Simulation summary

[DFT-LDA] wurtzite SiGe (P63mc), at 3 GPa: calculated band gap = 0.27 eV; vs measured: Si0.5Ge0.5 (alloy, amorphous): optical gap 1.43 eV (film, hydrogenated a-Si,Ge:H, about 50 at.% Ge, magnetron sputtered, Tauc plot)
[GLLB-SC] ordered Sb2Se1.5Te1.5 (#8): calculated band gap = 0.32 eV; vs measured: Sb2Se1.5Te1.5 (alloy): optical gap 0.09 eV (optical properties)
[DFT (PBEsol)] ordered Sn0.25Si0.75 (#156), +0.75% equibiaxial strain in (0001): calculated band gap = 0.00 eV
[optB86b-vdW] SrNi2As2 (#139), +3% equibiaxial strain in (100): calculated band gap = 0.00 eV; vs measured: unstrained SrNi2As2 (I4/mmm): band gap 0 eV (a metal, no gap)